First-principles data

[LDA] Ca2BiTaO6 (I4/m): calculated lowest direct band-gap energy E_dir = 2.300 eV
[HSE03] K2NiF4-type Ca2GeO4 (I4/mmm), under an applied pressure of 10 GPa: calculated lowest direct band-gap energy E_dir = 5.990 eV
[WC] ZrO2 (P42/nmc): shear modulus (VRH average) = 89.59 GPa, VRH Young's modulus = 234.7 GPa, elastic stiffness c11 = 391.5 GPa, elastic stiffness c12 = 228.5 GPa, elastic stiffness c13 = 79.15 GPa; vs experiment: Young's modulus = 200 GPa (TZP ceramic); ZrO2 (monoclinic, P21/c): shear modulus = 96.5 GPa
[r2SCAN] beta-Zn2V2O7, uniaxially strained by -2.4% along [100]: longest V bond length in the first coordination shell = 1.764 Å, average Poisson strain = 0.821 %
[LDA] Pb2NiN2 (I4/mmm): N(E) within ~0.2 eV of EF = 0.691 states/eV per atom
[r2SCAN] MnFe3Ni3Co (Pmm2), at 9 GPa: net magnetic moment μ = 1.97 μ_B/atom
[HSE06@PBE] ZnAl2O4 spinel, under biaxial strain of -1.5% in the (001) plane: calculated E_gap = 5.80 eV
[LDA] MnS (R-3m), +3.6% biaxial strain in the (0001) plane: largest local magnetic moment (spin contribution) = 3.998 Bohr magnetons, harmonic average of the effective mass of holes over crystal directions = 0.269 m0; vs experiment: unstrained MnS (Fm-3m): ordered moment = 4.54 μB (powder, for Mn, 4.2 K, neutron diffraction)
[PBE+D3(BJ)] ordered Hf0.75Zr0.25Se2 (P2/m), +1.5% biaxial strain parallel to (100), zero out-of-plane strain: E(ε) − E(0) = 4.522 meV per atom, mean biaxial stress (tension positive) = 2.009 GPa
[r2SCAN] α-CaF2, +2.25% shear deformation between [001] and [110] (remark: doubtful): harmonic average of the effective mass of holes over crystal directions = 1.986 m0
[vdW-DF] BaPt3O6 (Cmmm): V/N = 14.0 Å³/atom
[GFN1-xTB (tight binding)] WMoS2Se2 (P-6m2): harmonic average of the effective mass of holes over crystal directions = 1.049 m0, shear modulus (VRH average) = 29.79 GPa, VRH Young's modulus = 75.46 GPa, elastic stiffness c11 = 166.6 GPa, elastic stiffness c12 = 31.88 GPa
[PBEsol] K2Sr3La2O7 (Immm), uniaxially strained by -1.2% along [100]: V/N = 18.0 Å³/atom
[WC] NbSi2C3 (I-4m2) (remark: doubtful: it includes the strain energy of another functional's geometry): E_form = 0.08 eV/atom
[vdW-DF-cx] Mg3GeO4 (Cm) (remark: doubtful): harmonic average of the effective mass of holes over crystal directions = 1.927 m0
[rev-vdW-DF2] MoSeTe (P-6m2), under biaxial strain of -2% in the (0001) plane: out-of-plane strain normal to (0001) = 1.008 %